DFT results

AM05 predicts that hcp lutecium (remark: without LO-TO splitting) has a highest-frequency Γ mode without LO–TO splitting of 124 cm-1.
PET-OMAD-S (machine-learned potential) predicts that AlBP2 (P3m1) (remark: without LO-TO splitting) has a highest-frequency Γ mode without LO–TO splitting of 681 cm-1.
DFT (PBEsol) predicts that PdCuSn2 (P-3m1) (remark: without LO-TO splitting) has a highest-frequency Γ mode without LO–TO splitting of 223 cm-1.
DFT (PBEsol) predicts that zinc monoselenide (ε_biax = +0.8% in the (001) plane) (remark: without LO-TO splitting) has a highest-frequency Γ mode without LO–TO splitting of 208 cm-1. Experimentally, unstrained ZnSe (zinc blende, F-43m) has a highest zone-centre phonon of 205 cm⁻¹ (powder, 300 K, Raman scattering).